Simulation summary

According to PBEsol, a sheet of Sb4SeTe5 has a lattice parameter a of 4.197 angstrom, a lattice parameter b of 7.265 angstrom and a thickness d from the bottommost to the topmost atom of 7.345 angstrom.

According to LDA, the (10-10) surface of Mg3La3Pt2Pd (P-62m) (19.8 Å film) (remark: doubtful: it includes the strain energy of another functional's geometry) has a surface energy per unit area of 1.2 J m⁻².

At the PBEsol level, the (10-11) surface plane of TiMo4 (R-3m, #166) (11.0 Å film) shows a mean density of states in a window of roughly ±0.2 eV centred on EF of 0.845 states/eV per atom.

At the HSE06 level, the (100) surface plane of Ca2Au2Al (C2/c, #15) (4.9 Å film) shows a WF of 2.8 eV.

According to HSE06, a hafnium substitutional on lutetium (HfLu) in M'-type lutetium tantalate (1 in 4) has a calculated largest energy gap near the Fermi level of 4.084 eV, a calculated occupied-unoccupied gap of 1.138 eV, a net magnetic moment of the simulation cell (spin only) of 1 μB and a largest local spin magnetic moment μ_spin of 0.702 μB.

Experimentally, K2W2O7 (P21/c) has a volume of 14.36 Å³/atom (diffraction). At the HSE06 level, K2W2O7 (potassium ditungstate) (P2_1/c, #14) shows a cell volume per atom of 15 Å³ per atom.

At the LDA level, an ultrathin sheet of MgMoO4 (magnesium molybdate) (C2/c, #15) (1 layer) shows a CBM depth below vacuum of 4.8 eV.

According to HSEsol, Cs2SnCl4Br2 (I4/mmm) has a calculated lowest direct bandgap of 3.422 eV.

At the r2SCAN level, Hf2CoNi (P4/mmm, #123) shows a lattice parameter a of 4.458 angstrom and a c-axis length of 3.128 angstrom.

At the r2SCAN+rVV10 level, a manganese substitutional on copper (MnCu) in Ti3Cu2O (P4_132, #213) (1 in 8) (remark: doubtful: it includes the strain energy of another functional's geometry) shows an energy of substitution of -0.2 eV.

At the r2SCAN level, a neutral vacancy on the nitrogen sublattice (VN) (site 4 of 4) in Ga2AlN2As (Pm, #6) (24-atom cell) shows a mean outward relaxation of the nearest neighbours around the defect of 0.029 angstrom and a maximum atomic displacement in the host lattice of 0.458 angstrom.

At the HSE06 level, the (100) surface plane of BaCu2Sb2 (P4/nmm, #129) (6.9 Å film) shows a WF of 4.0 eV.

At the HSE06 level, a boron substitutional on carbon (BC) (next to 1 Hf and 5 Ti) in Hf2Ti3C4 (C2/m, #12) (1 in 12) shows a mean density of states in a window of roughly ±0.4 eV centred on EF of 0.209 states/eV per atom.

At the PBEsol level, the (10-10) surface plane of Y3Ir2NiAl3 (P-62m, #189) (12.0 Å film) shows a surface energy per unit area of 1.7 J m⁻².

According to HSE06, the (110) surface plane of LaY2Cu (P4/mmm, #123) (9.9 Å film) (remark: doubtful: it includes the strain energy of another functional's geometry) has a surface energy per unit area of 0.8 J m⁻².

According to SOGGA11-X, CsRbCa2Bi2 (P4mm, #99) has a calculated largest energy gap near the Fermi level of 2.855 eV and a calculated occupied-unoccupied gap of 2.855 eV.

At the PBEsol level, a neutral Ge-on-Si antisite (site 2 of 3) in Ge4Si3 (I-4m2) (70-atom cell, Si-rich) shows a defect formation enthalpy ΔHf of 0.0 eV.

According to r2SCAN+D3(BJ), HfZr3Se8 (R-3m, #166) has a mass density of 5.748 g/cm³, an average nearest-neighbor distance ⟨dNN⟩ of 2.674 angstrom, a lattice parameter a of 7.558 angstrom, a c-axis length of 18.99 angstrom, an average nearest-neighbor distance around Zr (CN = 6) of 2.689 angstrom and an average nearest-neighbor distance around Hf (CN = 6) of 2.665 angstrom.

At the r2SCAN+rVV10 level, an ultrathin sheet of TiMnSe4 (C2/m, #12) (1 layer) shows a formation energy of -0.9 eV/atom.

According to PBEsol, Mo substituting for V (site 2 of 3) in V7Ir (I4/mmm) (1 in 28) has an energy of substitution of -0.1 eV.

According to r2SCAN, a neutral vacancy on the arsenic sublattice (VAs) in Cs2Cd2AsBi (P4mm, #99) (24-atom cell) has a mean outward relaxation of the nearest neighbours around the defect of -0.150 angstrom and a maximum atomic displacement in the host lattice of 0.151 angstrom.

Measurements on undoped Cu2SiS3 (Cc) find a band gap of 2.56 eV (powder). At the HSE06 level, B substituting for Si in monoclinic Cu2SiS3 (Cc) (1 in 6) shows a calculated largest energy gap near the Fermi level of 2.509 eV and a calculated occupied-unoccupied gap of 0.000 eV.

According to PBEsol, a neutral vacancy on the indium sublattice (VIn) (site 4 of 7) in In7As3Sb4 (Cm, #8) (42-atom cell) (remark: doubtful) has a net magnetic moment of the simulation cell (spin only) of 0.479 μB and a largest local spin magnetic moment μ_spin of 0.039 μB.

According to PBEsol, the (10-10) surface plane of HfAgZn (P-62m, #189) (6.7 Å film) has a surface energy per unit area of 1.8 J m⁻².

At the r2SCAN level, Pd3Au5 (Cmmm, #65) shows a formation energy of -0.1 eV/atom.

According to r2SCAN+D3(BJ), a sodium substitutional on silver (NaAg) (5-fold site) in Ag6SiSO8 (I4_1/amd, #141) (1 in 12) has a calculated largest energy gap near the Fermi level of 1.064 eV and a calculated occupied-unoccupied gap of 0.441 eV.

According to LDA, a (100)-oriented slab of Hf2Co2In (about 7 Å thick (on the ordered crystal's own axes)) has a WF of 4.0 eV.

When NaNbO3 (Pbcm) is measured, the band gap is 3.26 eV. At the DD-RSH-CAM level, rhombohedral sodium niobate (R3c, #161) shows a calculated band gap of 5.4 eV.

According to PBEsol, RuNi5 (Pmmn) (remark: without LO-TO splitting) has a highest-frequency Γ mode without LO–TO splitting of 283 cm⁻¹.

At the PBEsol level, a silicon substitutional on tin (SiSn) in ilmenite-type calcium stannate (1 in 8) shows an energy of substitution of -2.3 eV.

According to B1WC, an indium substitutional on lead (InPb) (site 1 of 2) in Pb3SnO6 (R-3, #148) (8.33% In) has a calculated largest energy gap near the Fermi level of 1.379 eV and a largest local spin magnetic moment μ_spin of 0.091 μB.

According to PBEsol, the (001) surface plane of MnAu5Cu6 (Immm, #71) (11.8 Å film) has a surface energy per unit area of 1.4 J m⁻².